DFT results

- Hf2ZrGeO8 [P-4m2]: hybrid DFT (HSE06) calculated band gap 2.31 eV
- CdTe (cadmium(II) telluride) [I$\bar{4}$m2], on the lattice of HgTe: DFT (PBEsol) calculated band gap 0.00 eV; vs expt.: unstrained CdTe (phase not stated): band gap 1.44 eV (298 K, one of two phases listed, phase not identified)
- Sn$_{2}$SSe [Pmm2], -0.75% uniaxial strain along [001]: DFT-LDA calculated band gap 0.00 eV
- SiGe [I$\bar{4}$m2]: GW (G0W0 from PBE) calculated band gap 0.93 eV; vs expt.: Si0.5Ge0.5 (alloy, amorphous): optical gap 1.43 eV (film, hydrogenated a-Si,Ge:H, about 50 at.% Ge, magnetron sputtered, Tauc plot)
- InSc$_{2}$YN$_{4}$ [P2/m], +2.25% biaxial strain in the (001) plane: AM05 calculated band gap 0.66 eV
- NaLaTi$_{2}$O$_{6}$ (sodium lanthanum titanate) [I$\bar{4}$2m], -1.2% biaxial strain in the (001) plane: DFT (PBEsol) calculated band gap 2.13 eV
- TaO2F [P4/mmm]: GW (G0W0 from PBE) calculated band gap 3.14 eV; vs expt.: TaO2F (perovskite-type with empty A site, Pm-3m): band gap 4.1 eV (powder, diffuse reflectance)
- MgZnO2 [P4/mmm], -1.5% uniaxial strain along [110]: HSE06@PBE calculated band gap 3.53 eV; vs expt.: MgZnO2 (alloy, P63mc): band gap 4.5 eV (film)
- Al$_{2}$In$_{2}$As$_{2}$SbP [Pm], +2% biaxial strain in the (100) plane, other dimensions held: DFT (PBE) calculated band gap 0.17 eV
- GaInNAs [R3m], +4.5% shear strain between [0001] and [1-100]: LAK calculated band gap 0.00 eV
- zinc blende gallium(III) arsenide [F$\bar{4}$3m], -1.5% uniaxial strain along [111]: GW (G0W0 from PBE) calculated band gap 0.52 eV; vs expt.: unstrained GaAs (F-43m): band gap 1.35 eV (direct)
- In$_{2}$PAs [Pmn2$_{1}$]: DFT (PBEsol) (remark: doubtful: the gap is so narrow that the bands may be crossed or inverted) calculated band gap 0.08 eV
- MoWO$_{6}$ [P2$_{1}$/m], +3% biaxial strain in the (001) plane, other dimensions held: WC calculated band gap 1.47 eV
- Fe$_{4}$Mn [I4/mmm], -2% biaxial strain in the (001) plane: WC (remark: doubtful) calculated band gap 0.00 eV
- PbBr$_{2}$ (lead dibromide), 2D slab, +4.8% biaxial strain in its plane: HSE06@PBE calculated band gap 3.33 eV
- PbZrBa$_{2}$O$_{6}$ [P4/mmm]: DFT (PBE) calculated band gap 0.20 eV